Simulation summary

crystal, symmetry, case, functional, remark, result, measured
Zn7S6Se, #44, (001) in-plane biaxial strain of -0.5%, GGA-PBEsol, -, volume 19.6 Å³ per atom, -
Pb3ZrTi2O9, #35, -, PBE+U, -, volume 13.8 Å³ per atom, -
In6TeSe3S2, -, 2D sheet, r²SCAN, -, mean in-plane Young's modulus of the sheet 53.06 N/m, -
Cd2ZnS3, #156, -, GGA-PBEsol, -, lowest optical phonon at the zone centre (negative if imaginary) 35.66 cm⁻¹, -
Na3LiS4, #164, "+2.4% biaxial strain in (0001), no Poisson relaxation", SevenNet-l3i5+D3(BJ) (machine-learned potential), -, "energy relative to the unstrained cell 5.190 meV/atom; mean in-plane stress, positive in tension 1.647 GPa", -
KLiO2, #194, -, MACE-MPA-0+D3(BJ) (machine-learned potential), -, volume 13.2 Å³ per atom, -
Pb2TiHfO6, #25, -, optB88-vdW, -, calculated band gap 2.50 eV, -
CdZnSe2, #160, -, GGA-PBEsol, -, calculated band gap 0.63 eV, "CdZnSe2 (alloy, F-43m): band gap = 2.1 eV (experimental value quoted from Adachi's 2009 compilation)"
CuGaAl, #216, -, SevenNet-l3i5 (machine-learned potential), -, formation energy -0.17 eV per atom, -
Ge2SbInS5, P3m1, -, DFT-LDA, -, mean electron effective mass 0.43 electron masses, -
HfZrSi2O8, #119, -, GGA-PBE, without LO-TO splitting, highest zone-center phonon frequency 979 cm⁻¹, "HfZrSi2O8 (alloy, I41/amd): highest zone-centre phonon = 1014 cm⁻¹ (Raman spectroscopy)"
Cu3Rh, #166, -, MACE-MPA-0 (machine-learned potential), -, lowest optical phonon at the zone centre (negative if imaginary) 77.00 cm⁻¹, -
4H-zinc sulfide, #186, (0001) in-plane biaxial strain of -1.5%, Stillinger-Weber (force field), -, volume 19.5 Å³ per atom, "unstrained ZnS (4-layer polytype, P63mc): volume = 19.81 Å³/atom (diffraction)"
Cu2NiSe3, #187, -, r²SCAN, -, net magnetic moment 0.18 μB per atom, -
chalcopyrite silver indium sulfide, #122, -, SevenNet-l3i5 (machine-learned potential), without LO-TO splitting, highest zone-center phonon frequency 295 cm⁻¹, -
SnGe2SiO8, #71, -, GGA-PBE, -, hole mass (harmonic mean over directions) 1.397 m_e, -
Mo4S2SeTe5, #156, -, rev-vdW-DF2, doubtful: the gap is so narrow that the bands may be crossed or inverted, calculated band gap 0.05 eV, -
TaMo3N4, #164, -, PET-OMat-S (machine-learned potential), -, volume 10.3 Å³ per atom, -
InGaAl2N4, P3m1, +2% biaxial strain in the (11-20) plane, GGA-PBEsol, -, "hole mass (harmonic mean over directions) 0.665 m_e; energy relative to the unstrained cell 10.14 meV/atom; mean in-plane stress, positive in tension 7.026 GPa", -
zinc tin nitride (ZnSnN2), #187, -, vdW-DF, -, density of states within about 0.2 eV of the Fermi level 0.367 states/eV per atom, -
L12 Pt3Ag, -, "+1.5% biaxial strain in (110), no Poisson relaxation", EAM (force field), -, lowest optical phonon at the zone centre (negative if imaginary) 86.59 cm⁻¹, -
Sn2C3Si3, #156, -, DFT-LDA, -, volume 14.8 Å³ per atom, -
zincblende gallium antimonide, -, -, r²SCAN, -, volume 28.8 Å³ per atom, -
Fe3Co2Pt, #164, -, EAM (force field), -, bulk modulus 229 GPa, -